First-principles data

Formula & Symmetry & Case & Method & Remark & Result & observed \\
\hline
Ti$_{2}$ZrN$_{3}$ & P2/m, #10 & - & PET-OMAD-S (machine-learned potential) & without LO-TO splitting & top zone-centre optical mode 624 cm^-1 & - \\
RuO$_{2}$ & Fm$\bar{3}$m, #225 & - & HSEsol & - & calculated energy band gap 2.42 eV & RuO2 (P42/mnm): band gap 0 eV (a metal, no gap) \\
Al3V3N8 & P-6 & - & SevenNet-l3i5 (machine-learned potential) & - & formation energy per atom -0.90 eV per atom & - \\
B$_{4}$N$_{3}$P & P$\bar{6}$m2, #187 & - & PBEsol+D3(BJ) & - & calculated energy band gap 0.41 eV & - \\
CoLa$_{2}$GeO$_{6}$ & P4/mmm, #123 & - & MACE-MPA-0 (machine-learned potential) & - & lowest Γ-point phonon frequency excluding acoustic modes (imaginary reported as negative) -35.27 cm^-1 & - \\
SnHfSr$_{3}$O$_{7}$ & I4mm, #107 & - & DFT (PBE) & doubtful: it includes the strain energy of another functional's geometry & formation energy per atom -2.76 eV per atom & - \\
Cd$_{2}$SSe & - & ultrathin sheet & MS2 & doubtful & IP 5.09 eV & - \\
GeSi$_{2}$N$_{4}$ & Pm, #6 & +0.5% [100] uniaxial strain & DFT (PBE) & - & lattice constant a 7.825 Å; unit cell dimension b 2.983 Å; c-axis lattice parameter 7.812 Å; mass per unit volume 3.882 g/cc; nearest-neighbor distance averaged over all atoms 1.758 Å; shortest N–X distance (X in the first shell) 1.730 Å & - \\